crystal, symmetry, system, method, volume [A^3/atom], experiment
monoclinic AgAu4In, C2/m, uniaxial strain ε = -1.6% along [001], LDA, 17.2, -
tetragonal CdNa2SnTe4, I-4, -, GAM, 41.5, -
tetragonal AlGaP2, P-4m2, -, r2SCAN, 20.4, -
trigonal GeSiSn, P-3m1, -, AM05, 25.7, -
tetragonal Ge2MgPtSr, I-4m2, (001) in-plane biaxial strain of +0.75%, PBEsol, 20.3, -
hexagonal AsGeLa2Ni2, P-6m2, -, HSEsol, 20.2, -
monoclinic Cu2Te3Zr, C2/m, external pressure of 8 GPa, MACE-MPA-0 (machine-learned potential), 22.0, -
rhombohedral AgF6Ta, R-3m, -, SevenNet-l3i5 (machine-learned potential), 15.5, AgF6Ta (P42/mcm): volume = 14.98 Å³/atom (diffraction)